Calculated properties

CsCl-type NH₄Cl [P4̄3m]
functional: r2SCAN+rVV10
E_f: -0.71 eV atom⁻¹
experiment: NH4Cl (solid, Pm-3m): formation enthalpy -75.23 kcal/mol (298 K)

wüstite (FeO)
functional: PBE
E_f: -0.87 eV atom⁻¹
experiment: formation enthalpy -266 kJ/mol (NaCl type)

cubic perovskite TlMnCl₃ [Pm3̄m]
functional: LDA
elastic constant C33: 81.6 GPa
elastic constant C44: 19.5 GPa
elastic constant C66: 19.5 GPa

orthorhombic AgNbO₃ [Pbcm]
functional: optB88-vdW
E_f: -2.09 eV atom⁻¹

Rb2CuCl4 [Cmce]
functional: r2SCAN
local spin moment on Cu: 0.58 μ_B

Ag2VI3O11 [Pbca]
functional: PBE0
calculated energy gap: 3.47 eV

cubic CaTiO₃
functional: LDA
a-axis lattice constant: 3.804 Å
experiment: a = 3.897 Å (cubic perovskite, high-temperature phase, above 1634 K)

cubic diamond (C)
functional: LDA
polycrystalline shear modulus G: 544 GPa
E (polycrystalline average): 1176 GPa
ν_iso: 0.0809
elastic constant C11: 1105 GPa
elastic constant C12: 149 GPa
elastic constant C13: 149 GPa
experiment: shear modulus 535.7 GPa (diamond, 298 K, isotropic average), Young's modulus 1000 GPa (diamond, type IIa), Poisson's ratio 0.07 (diamond, indenter), C11 1040 GPa (diamond), C12 125 GPa (cubic, single crystal)

orthorhombic SbF₃ [Ama2]
functional: rVV10
a-axis lattice constant: 7.217 Å
length of lattice vector b: 7.353 Å
c lattice constant: 4.768 Å
experiment: a = 7.26, b = 7.46, c = 4.95 Å (single crystal, single-crystal diffraction, on the paper's own axes)

wulfenite (PbMoO₄)
functional: B3LYP
calculated energy gap: 4.47 eV

monoclinic LiV₃O₈ [P2₁/m]
functional: LAK
a-axis lattice constant: 6.689 Å
length of lattice vector b: 3.560 Å
c lattice constant: 11.813 Å
β: 104.46 degrees

antifluorite Be₂C
functional: BEEF-vdW, with its ensemble's spread
E_f: -0.21 eV atom⁻¹
experiment: formation enthalpy -28 kcal/mol (298 K)

chalcopyrite ZnGeP₂
functional: r2SCAN+rVV10
a-axis lattice constant: 5.429 Å
c lattice constant: 10.697 Å
experiment: a = 5.46, c = 10.75 Å (CuFeS2 type)

CaCl2-type CaBr2 [Pnnm]
functional: MACE-MPA-0 (a learned potential that was trained on PBE), at its own relaxed structure and not DFT's
remark: in space group P4_2/mnm
E_f: -2.04 eV atom⁻¹
experiment: formation enthalpy -682.8 kJ/mol

alpha-Pt₂Si
functional: B3LYP
E_f: -0.74 eV atom⁻¹
experiment: formation enthalpy -213 kJ/mol (298 K)

orthorhombic CeSi [Pnma]
functional: rev-vdW-DF2
a-axis lattice constant: 8.179 Å
length of lattice vector b: 3.873 Å
c lattice constant: 5.822 Å
experiment: a = 8.3, b = 3.955, c = 5.952 Å (diffraction, on the paper's own axes)